formula, space group, case, theory, result, expt.
tetragonal BaLa₂Cu₂O₇, I4/mmm, (101) surface, r2SCAN meta-GGA, surface energy 1.16 J/m², -
monoclinic WSb₂O₆, Pc, -, r2SCAN meta-GGA, volume 14.3 Å³ per atom, "WSb2O6 (P-1): volume 14.04 Å³/atom (295 K, diffraction)"
orthorhombic Mg₂HgZnO₄, Pmn2₁, -, HSE06 hybrid DFT, volume 13.1 Å³ per atom, -
rhombohedral CaSnF₆, R3̄, -, r²SCAN+rVV10, net magnetic moment 0.00 μB per atom, -
orthorhombic Fe₆CoAu₂, Immm, -, r2SCAN meta-GGA, density 10.99 g/cm³; energy above competing phases 105 meV/atom; cohesive energy 4.35 eV/atom; states at Fermi level 0.53 per eV per atom, -
Y3Ni8Ge8, I4/mmm, -, r2SCAN meta-GGA, density 7.58 g/cm³; energy above competing phases 56 meV/atom; cohesive energy 4.81 eV/atom; states at Fermi level 0.50 per eV per atom, -
cubic Pt₂HfIn, Fm3̄m, -, DFT (PBEsol), bulk modulus 188 GPa, -
orthorhombic BaInI₃, Pnma, -, r2SCAN meta-GGA, bulk modulus 13 GPa, -